PbPdBN (P4/nmm) by r²SCAN → volume 15.0 Å³/atom
HfIrPd (Cmcm, No. 63) by HSE → volume 16.8 Å³/atom
MnS6F2 (C2/m), -2.4% biaxial strain in the (010) plane by rev-vdW-DF2 → volume 18.1 Å³/atom
C5H4As2O3Se2 (P-1, No. 2), at p = 2 GPa by r²SCAN+D3(BJ) → volume 13.4 Å³/atom
SeO3 (Cmcm), at 4 GPa by HSE06+D3 → volume 15.9 Å³/atom [experiment: SeO3 (P-421c) at ambient pressure: volume 15.32 Å³/atom (diffraction)]
MgNb2S4 (Pnnm, No. 58) by SOGGA → volume 17.4 Å³/atom
CH8N4O4Te (P-1, No. 2), +1% equibiaxial strain in (100) by r²SCAN+D3(BJ) → volume 9.3 Å³/atom
PtAu2AgIn2 (R3m, No. 160), at p = 6 GPa by r²SCAN → volume 20.1 Å³/atom
Ti5In2 (C2/m, No. 12), uniaxial strain ε = -1% along [001] by r²SCAN → volume 18.2 Å³/atom
MnCo2Sn (Fm-3m, No. 225), +1.5% equibiaxial strain in (111) by GGA-PBEsol → volume 13.1 Å³/atom [experiment: unstrained MnCo2Sn (Fm-3m): volume 13.57 Å³/atom (diffraction)]
SnSiTe3 (P-31m, No. 162), -1.5% equibiaxial strain in (0001) by r²SCAN+rVV10 → volume 31.1 Å³/atom
Pt3AgAu (Cm, No. 8), ordered variant in Cm by r²SCAN → volume 16.0 Å³/atom